## YInF6 in P4/mmm, +0.75% biaxial strain in the (110) plane
PBEsol results
remark: doubtful
hole mass (harmonic mean over directions): 3.387 m_e

## tetragonal PdPb2 in I4/mcm, No. 140, (001) in-plane biaxial strain of +3%
r²SCAN results
volume: 24.5 Å³ per atom
expt.: unstrained PdPb2 (I4/mcm): volume = 22.95 Å³/atom (diffraction)

## orthorhombic WSi2 in Fddd, No. 70
PET-OMat-S (machine-learned potential) results
formation energy: 0.05 eV per atom
expt.: WSi2 (MoSi2-type, C11b, I4/mmm): formation enthalpy = -92 kJ/mol (298 K)

## SnSrTi2O6 in Fm-3m
MACE-MPA-0 (machine-learned potential) results
bulk modulus: 183 GPa

## Sb2Te3, sheet, in-plane εxx = εyy = -0.5%
PET-OMAD-S+D3(BJ) (machine-learned potential) results
lowest optical phonon at the zone centre (negative if imaginary): 46.65 cm⁻¹

## orthorhombic TiSi in Cmmm, No. 65
PBE results
lattice constant a: 3.657 Å
lattice constant b: 4.181 Å
lattice constant c: 3.811 Å
density: 4.329 g/cm³
mean distance to the nearest neighbour: 2.641 Å
shortest distance from Ti to its first shell of neighbours: 2.641 Å
expt.: TiSi (orthorhombic, Pnma): density = 4.34 g/cm³ (printed as specific gravity)

## tetragonal La3GdO4Br4 in P4mm, No. 99
PBE+U results
volume: 24.2 Å³ per atom

## tetragonal HfCoNiSi2 in I-4m2, No. 119, (001) in-plane biaxial strain of -2.4%
PET-OMat-S (machine-learned potential) results
volume: 13.1 Å³ per atom

## monoclinic Cs3BrI2 in C2/m, No. 12, (010) in-plane biaxial strain of +3%
PBEsol results
remark: doubtful
hole mass (harmonic mean over directions): 1.125 m_e

## triclinic In5Al3N8 in P1, No. 1
PBEsol results
volume: 13.4 Å³ per atom

## orthorhombic TiNb4VN6 in Pmm2, No. 25, at a pressure of 12 GPa
PBE results
density of states within about 0.4 eV of the Fermi level: 0.506 states/eV per atom

## tetragonal Sn2GeSi in P-4m2, No. 115, (001) in-plane biaxial strain of -1%
PBE+D3(BJ) results
energy relative to the unstrained cell: 1.558 meV/atom
mean in-plane stress, positive in tension: -0.913 GPa